Simulation summary

orthorhombic LuInO₃ [Ibca, orthorhombic] by PBE0 -> volume 13.6 Å³ per atom
monoclinic HfS₃ [P2₁/m, monoclinic] by r2SCAN meta-GGA -> electronic permittivity by r2SCAN 6.80
Ag2CdSiS4 [Pc] by r2SCAN+rVV10 -> magnetic moment 0.00 μB per atom
monoclinic In₃O₃(BO₃) [Cm, monoclinic] by r2SCAN meta-GGA -> density 6.20 g/cm³, energy above competing phases 111 meV/atom, cohesive energy 5.00 eV/atom
monoclinic Sc₅ZrN₄ [C2/m, monoclinic] by r2SCAN meta-GGA -> magnetic moment 0.00 μB per atom
orthorhombic CrP [Pnma, orthorhombic] by time-dependent r2SCAN -> main peak of electron energy loss by TDDFT 21.9 eV
tetragonal HfMoN [P4/nmm, tetragonal] by Eliashberg theory (on r2SCAN's linear response, with PBEsol's spin-orbit correction) -> product of λ and the phonons' mean square energy in r2SCAN, with any correction for spin-orbit coupling 459 meV², logarithmic mean energy of the phonons that couple in r2SCAN, with any correction for spin-orbit coupling 25.9 meV
monoclinic GeTeS [P2₁/c, monoclinic], (100) face by r2SCAN+rVV10 -> ionization energy 5.48 eV
rock-salt ScP [Fm-3m, cubic] by r2SCAN meta-GGA -> formation energy -1.69 eV per atom; vs expt.: formation enthalpy -343 kJ/mol, or -1.78 eV/atom (298 K, Knudsen effusion at 1767-2209 K)
chalcopyrite ZnSnP₂ [I-42d, tetragonal] by HSE06 with spin-orbit coupling where it matters, averaged at 300 K, over all directions -> mean hole mass in HSE06 0.47 mₑ
hexagonal Hf₅Sn₃ [P6₃/mcm, hexagonal], (11-22) face by r2SCAN+rVV10 -> work function 4.02 eV
Ga2SiTe [I-42d] by r2SCAN meta-GGA -> magnetic moment 0.00 μB per atom
cubic Zr₃SnO₈ [P-43m, cubic] by an optimally tuned hybrid (PBE-based) -> tuned share of exact exchange at short range 23.1 %, spread of the Wannier function that it's tuned on 1.61 Å²
Sr3CrS5 [P63/mcm] by r2SCAN, for the best-conducting or the mean polarisation -> photon energy at which transitions between bands give an ε2 of 1 for the best-conducting or the mean polarisation 1.32 eV, energy of the lowest plasmon for the best-conducting or the mean polarisation 1.77 eV
orthorhombic MgSiO₃ [Pbcn, orthorhombic] by Boltzmann equation in the hybrid HSE06 -> share of the lattice thermal conductivity that is tunnelling between modes at 300 K by the Boltzmann equation in HSE06 18.09 %, ratio of the best direction's lattice thermal conductivity to the worst's at 300 K by the Boltzmann equation in HSE06 2.53, lattice thermal conductivity in its worst direction at 300 K by the Boltzmann equation in HSE06 2.97 W/(m K), mean width of the phonons, as a share of their frequency, in HSE06 at 300 K 1.8 %, mean lattice thermal conductivity at 300 K by the Boltzmann equation in HSE06 4.54 W/(m K); vs expt.: MgSiO3 (enstatite, Pbca): thermal conductivity 4.34 W/(m K) (293 K)
In3AlSb4 [P-43m] by HSE06 hybrid DFT -> magnetic moment 0.00 μB per atom